{"compound": "ordered SnS1.25Se0.75", "system": "atomically thin sheet", "method": "DFT-PBEsol", "remark": "doubtful", "valence band maximum below the vacuum level [eV]": 6.18}
{"compound": "Sn2CdAu", "space_group": "P-3m1, no. 164", "system": "(10-10) surface plane, 15.6 Å slab", "method": "DFT-PBE", "remark": "doubtful: it includes the strain energy of another functional's geometry", "surface energy σ [J/m^2]": 0.55}
{"compound": "Bi2Sb2Se3Te3", "space_group": "Cm", "system": "neutral Sb vacancy (site 2 of 2), 30-atom cell, from the pure elements", "method": "rVV10", "formation energy E_f [eV]": 2.27}
{"compound": "Sb4AsTe4Br", "system": "neutral Sb vacancy (site 4 of 4) in a sheet, 20-atom cell", "method": "DFT-PBEsol", "remark": "doubtful", "E_vac − E_F [eV]": 4.94}
{"compound": "Al2PtTa", "space_group": "Pmc21, no. 26", "method": "DFT-PBEsol", "DOS near E_F (about ±0.2 eV) [states/eV per atom]": 0.503}
{"compound": "Al2Ga2Sr", "space_group": "C2/m, no. 12", "system": "lanthanum incorporated on the strontium sublattice (LaSr), dopant: La, 16.7%", "method": "DFT-PBEsol", "DOS near E_F (about ±0.4 eV) [states/eV per atom]": 0.295}
{"compound": "zinc blende Si0.5Ge0.5", "system": "(110) surface plane, H-terminated 5.9 Å slab", "method": "revTPSS", "valence band maximum below the vacuum level [eV]": 4.78}
{"compound": "CoBe", "space_group": "Pm-3m, no. 221", "method": "DFT (LDA)", "DOS near E_F (about ±0.4 eV) [states/eV per atom]": 1.046, "spin polarization P close to the Fermi level [%]": -28.15, "largest atomic spin magnetic moment [Bohr magnetons]": 0.336}
{"compound": "SnHfS4", "space_group": "P-421m, no. 113", "method": "SevenNet-l3i5 (machine-learned potential)", "formation energy [eV atom⁻¹]": -0.85}
{"compound": "Sn2CuAu", "space_group": "P-3m1, no. 164", "system": "(10-10) surface plane, 11.0 Å slab", "method": "DFT-PBEsol", "surface energy σ [J/m^2]": 0.83}
{"compound": "VW2CN2", "space_group": "Amm2", "system": "(010) surface, 4.3 Å film", "method": "DFT-PBEsol", "average nearest-neighbor distance ⟨d_NN⟩ [Å]": 2.039, "slab thickness between the outermost nuclei [Å]": 2.698, "shortest interatomic distance [Å]": 1.973}
{"compound": "ordered Zr0.5Ti0.5SSe", "space_group": "P-3m1, no. 164", "system": "neutral titanium vacancy (VTi), relative to the pure elements, supercell of 24 atoms", "method": "DFT (LDA)", "remark": "doubtful: it includes the strain energy of another functional's geometry", "formation energy E_f [eV]": 7.16}
{"compound": "rock salt tin selenide", "space_group": "Fm-3m, no. 225", "method": "rev-vdW-DF2", "V/N [Å³ per atom]": 27.2, "lab value": "volume = 27.27 Å³/atom (diffraction)"}
{"compound": "tetrataenite (FeNi)", "system": "(110) surface plane, 10.7 Å slab", "method": "DFT-PBE", "magnetization M [μB per atom]": 1.70}
{"compound": "nickel", "space_group": "Fm-3m, no. 225", "system": "(110) surface plane, 18.4 Å slab", "method": "RPBE", "E_vac − E_F [eV]": 3.81, "lab value": "work function = 5.04 eV (fcc, single crystal, (110) face, photoemission)"}
{"compound": "ordered In0.5Al0.5N", "space_group": "Cm, no. 8", "method": "HSE06@PBE", "computed E_g [eV]": 2.28, "lab value": "In0.5Al0.5N (alloy, wurtzite, P63mc): optical gap = 2.56 eV (film, sputtered on sapphire, degenerate n-type 10^20-10^21 cm-3, Burstein-Moss shifted)"}
{"compound": "Al4CuRu", "space_group": "P4/mmm, no. 123", "system": "zinc incorporated on the aluminum sublattice (ZnAl), dopant: Zn, 12.5%", "method": "DFT-r2SCAN", "length of lattice vector a [Å]": 4.273, "unit-cell edge length c [Å]": 5.389, "average nearest-neighbor distance at the 10-coordinate dopant site [Å]": 2.762, "ΔV_atom/V_atom [%]": -0.317}
{"compound": "Na4Ag4Se2TeS", "space_group": "I4mm", "method": "PW91", "remark": "doubtful: the gap is so narrow that the bands may be inverted", "direction-averaged hole mass m_h (harmonic mean) [m_e]": 0.155}
{"compound": "tin dioxide", "space_group": "P3121, no. 152", "system": "(0001) surface plane, 8.3 Å slab", "method": "HSE06@PBE", "valence band maximum below the vacuum level [eV]": 8.73, "lab value": "SnO2 (P42/mnm): ionisation energy = 7.9 eV"}
{"compound": "ordered Hf0.5Ti0.5NbO4", "space_group": "Cm, no. 8", "method": "DFT-PBE", "formation energy [eV atom⁻¹]": -2.91}
{"compound": "VHfO4", "system": "film, in (010) orientation,, film thickness ca. 13 Å, Miller indices {110} referred to the underlying tetragonal lattice", "method": "DFT-r2SCAN", "E_vac − E_F [eV]": 5.38}
{"compound": "BiSb3Se2Te4", "space_group": "Pm, no. 6", "system": "atomically thin sheet, 1-layer", "method": "HSE06@PBE", "remark": "doubtful", "electron affinity χ [eV]": 3.89}
{"compound": "TaWSe4", "space_group": "P-6m2, no. 187", "system": "neutral antisite selenium on the tantalum sublattice (SeTa), relative to the pure elements, supercell of 24 atoms", "method": "rev-vdW-DF2", "formation energy E_f [eV]": 3.66}
{"compound": "potassium tetrafluorogallate", "space_group": "I-4m2, no. 119", "method": "PET-MAD-S 1.6 (machine-learned potential)", "arithmetic mean of the Voigt and Reuss shear moduli [GPa]": 15.23, "Hill-averaged Young's modulus [GPa]": 38.75, "single-crystal elastic constant C11 [GPa]": 56.23, "single-crystal elastic constant C12 [GPa]": 20.03, "single-crystal elastic constant C13 [GPa]": 17.04, "single-crystal elastic constant C33 [GPa]": 38.87}